Computed values

| formula | space group | system | functional | result | lab value |
|---|---|---|---|---|---|
| Al5C3N | P63mc | +1% biaxial strain in the (0001) plane | r²SCAN | lowest optical phonon at the zone centre (negative if imaginary) 84.40 cm⁻¹; mean electronic relative permittivity 6.538; long-wavelength refractive index (mean over directions) 2.557 | - |
| ordered Mg₀.₂₅Cd₀.₅Zn₀.₂₅Te | R3m, #160 | - | GAM | lowest optical phonon at the zone centre (negative if imaginary) 24.10 cm⁻¹ | - |
| Hf₂Se₄TaTe₂ | P3m1, #156 | - | r2SCAN+D3(BJ) | lowest optical phonon at the zone centre (negative if imaginary) 17.76 cm⁻¹ | - |
| MgZnSi2As4 | Pc | - | PBEsol | lowest optical phonon at the zone centre (negative if imaginary) 55.15 cm⁻¹ | - |
| AgLaMg₄ | P4/mmm, #123 | - | r²SCAN | lowest optical phonon at the zone centre (negative if imaginary) 63.91 cm⁻¹ | - |
| Au₂MgPd₃ | P3̄m1, #164 | on the lattice of MgPd3Cu2 | PBEsol | lowest optical phonon at the zone centre (negative if imaginary) 104.4 cm⁻¹ | - |
| CdI₆Pb₂ | P3̄1m, #162 | -0.75% biaxial strain in the (0001) plane | rVV10 | lowest optical phonon at the zone centre (negative if imaginary) 17.51 cm⁻¹ | - |
| SiW | P4/nmm, #129 | - | LDA | lowest optical phonon at the zone centre (negative if imaginary) 172.3 cm⁻¹ | - |
| beta-Sn | I41/amd | -3.6% uniaxial strain along [100] | r²SCAN | lowest optical phonon at the zone centre (negative if imaginary) 42.40 cm⁻¹; electron-phonon coupling constant λ 0.868; electrons' mean free path at 300 K 8.266 nm | unstrained Sn (I41/amd): electron–phonon coupling constant 0.72 (inversion of superconducting tunnelling spectra) |
| AgAuCu₂Sn₂ | I4mm, #107 | +1.8% shear strain between [110] and [001] | r²SCAN | lowest optical phonon at the zone centre (negative if imaginary) 44.92 cm⁻¹ | - |
| palladium monogermanide (PdGe) | P2₁3, #198 | - | HSE06 | lowest optical phonon at the zone centre (negative if imaginary) 58.16 cm⁻¹ | - |
| PtSe | R3m, #160 | +3% biaxial strain in the (0001) plane, other dimensions held | PBEsol | lowest optical phonon at the zone centre (negative if imaginary) 70.96 cm⁻¹ | - |